First-principles data

formula & space group & case & functional & atomic volume [Å³/atom] & observed \\
\hline
stannite Cu2CdSnSe4 & I-42m & at 4 GPa & r²SCAN & 23.2 & Cu2CdSnSe4 (I-42m) at ambient pressure: volume = 24.26 Å³/atom (diffraction) \\
RbNiCl3 & P63/mmc & -0.75% biaxial strain in the (0001) plane & r²SCAN & 24.6 & unstrained RbNiCl3 (P63/mmc): volume = 24.74 Å³/atom (diffraction) \\
titanium zirconium molybdenum silicide (Ti$_{2}$ZrMoSi$_{4}$) & Pm, No. 6 & +2.4% strain applied along the [100] axis & MACE-MPA-0 (machine-learned potential) & 15.5 & - \\
tin germanide (SnGe) & P6$_{3}$mc, No. 186 & +1.2% biaxial strain parallel to (11-20) & PET-OMAD-S (machine-learned potential) & 29.0 & - \\